SrSn2Se4 (Fdd2): calculated and measured properties

Volume
- calculated, optB88-vdW: 30.26 Å³/atom
- calculated, vdW-DF2: 33.95 Å³/atom
- calculated, rVV10: 30.91 Å³/atom
- calculated, PBE: 31.23 Å³/atom
- experiment: 28.99 Å³/atom (293 K, diffraction)